r2SCAN meta-GGA predicts that cubic AgNi2Sn [Fm-3m] (remark: without LO-TO splitting) has a highest Γ-point phonon frequency of 204 1/cm.

GGA-PBE predicts that cubic CdHgMn2 [Fm-3m] (+2.4% uniaxial strain parallel to [111]) has an electronic density of states near the Fermi level (within about 0.2 eV) of 0.583 states/eV per atom, a mean carrier speed at the Fermi energy of 4.133 10⁵ m/s, a maximum site-projected spin moment of 3.792 Bohr magnetons, an E_strain of 4.220 meV/atom and a uniaxial stress σ (positive in tension) of 3.132 GPa.

GGA-PBEsol gives Si3Ge5 [Pmm2] (-0.75% biaxial strain in the (100) plane) (remark: without LO-TO splitting) a highest Γ-point phonon frequency of 471 1/cm.

In experiments on GaPO4 (P3121), the volume is 12.60 Å³/atom (173 K, diffraction). AM05 predicts that alpha-GaPO4 [P3121] has a cell volume per atom of 13.5 Å³ per atom.

vdW-DF-cx gives hexagonal Cr3Fe3Sn2 [P-6m2] (-2% uniaxial strain parallel to [0001]) a magnetization M of 0.86 Bohr magnetons per atom.

SCAN predicts that trigonal BrHg2P [P3m1] has an electronic density of states near the Fermi level (within about 0.2 eV) of 0.276 states/eV per atom and a mean carrier speed at the Fermi energy of 6.447 10⁵ m/s.

GGA-PBE predicts that Ru2CuAl6 [C2/m] has a cell volume per atom of 14.2 Å³ per atom.

GFN1-xTB (tight binding) gives monoclinic N4Si2Zr [P21/m] a computed min. direct gap of 1.347 eV.